Within DFT (PBEsol), AlGaB2N4 (R3m) is found to have a hole mass (harmonic mean over directions) of 0.632 m_e, a shear modulus (Hill average) of 135.4 GPa, a Young's modulus (Hill average) of 344.5 GPa, an elastic constant C11 of 415.0 GPa and an elastic constant C12 of 175.2 GPa.

Within mBJ, Na6OTe2 (P-3m1) (remark: doubtful) is found to have a hole mass (harmonic mean over directions) of 1.124 m_e.

BiRuLaO6 (P312) was studied in DFT (PBEsol) (remark: doubtful: the gap is so narrow that the bands may be inverted), where its hole mass (harmonic mean over directions) equals 1.711 m_e.

Within r2SCAN+D3(BJ), PtSnZrSe6 (Cm) is found to have a hole mass (harmonic mean over directions) of 0.504 m_e.

Within DFT (PBEsol), CsRbH2Te2 (Pm) is found to have a hole mass (harmonic mean over directions) of 0.657 m_e.

Within DFT (PBEsol), MgCdBaTe3 (Cmcm) is found to have a hole mass (harmonic mean over directions) of 0.493 m_e, a shear modulus (Hill average) of 14.02 GPa, a Young's modulus (Hill average) of 36.91 GPa, a Poisson's ratio (Hill average) of 0.317 and a longitudinal speed of sound in a polycrystal of 2.994 km/s.

AlGa2InSbP3 (Pm) was studied in TASK, where its hole mass (harmonic mean over directions) equals 0.234 m_e.

Within SCAN+rVV10, CdZn2MgS2Se2 (Pm) is found to have a hole mass (harmonic mean over directions) of 0.398 m_e and an energy of mixing from MgCd3S2Se2 and MgZn3S2Se2 in the Pm structure of -1.047 meV/atom.

Ge9Si (I-4) was studied in hybrid DFT (HSE06), where its hole mass (harmonic mean over directions) equals 0.093 m_e.

KAgZn3S4 (Cm) was studied in DFT (PBEsol) (remark: doubtful), where its hole mass (harmonic mean over directions) equals 0.728 m_e.

AlNaSiO4 (I-4) was studied in DFT (PBEsol) (remark: doubtful), where its hole mass (harmonic mean over directions) equals 5.555 m_e.

Al5InP6 (P3m1) was studied in DFT (r2SCAN), where its hole mass (harmonic mean over directions) equals 0.413 m_e.

Within MVS, Zn2Hg2SeTe3 (P3m1) is found to have a hole mass (harmonic mean over directions) of 0.349 m_e.

Within rev-vdW-DF2, SnGe2N4 (Imma) is found to have a hole mass (harmonic mean over directions) of 0.750 m_e.

Within MN15-L, Mg3BN3 (P4/mmm) (remark: doubtful) is found to have a hole mass (harmonic mean over directions) of 0.764 m_e.

Within DFT (PBEsol), Zn4SeTe3 (I-42m) is found to have a hole mass (harmonic mean over directions) of 0.189 m_e, a shear modulus (Hill average) of 25.14 GPa, a Young's modulus (Hill average) of 65.21 GPa, an elastic constant C11 of 75.11 GPa and an elastic constant C12 of 42.62 GPa.

Within WC, LuLiC2O6 (R-3) is found to have a hole mass (harmonic mean over directions) of 2.109 m_e.

Within DFT (r2SCAN), SnRb2Cl4Br2 (I4/mmm) (remark: doubtful) is found to have a hole mass (harmonic mean over directions) of 1.334 m_e.

Within TASK, TaScBa2O6 (P4/mmm) (remark: doubtful) is found to have a hole mass (harmonic mean over directions) of 0.802 m_e.

Within HSEsol, In4BAs2PSb2 (Cm) is found to have a hole mass (harmonic mean over directions) of 0.092 m_e and an energy of mixing from In4BAs3Sb2 and In4BP3Sb2 in the Cm structure of 4.582 meV/atom.

half-Heusler TiCoSb (F-43m) (+1.5% biaxial strain in the (001) plane) was studied in DFT (LDA), where its hole mass (harmonic mean over directions) equals 0.748 m_e. When unstrained TiCoSb (half-Heusler C1b, F-43m) is measured, the hole mass is 0.59 m_e (single crystal, light holes, ARPES).

AlYP2 (P3m1) was studied in DFT (PBEsol), where its hole mass (harmonic mean over directions) equals 1.194 m_e, its elastic constant C11 equals 87.11 GPa, its elastic constant C12 equals 44.74 GPa, its elastic constant C13 equals 52.55 GPa and its elastic constant C33 equals 105.3 GPa.

Within EV93, Sr4S3Se (Pm-3m) is found to have a hole mass (harmonic mean over directions) of 0.587 m_e.

Ga2InAg3O6 (C2/m) was studied in OFR2 (remark: doubtful), where its hole mass (harmonic mean over directions) equals 0.698 m_e.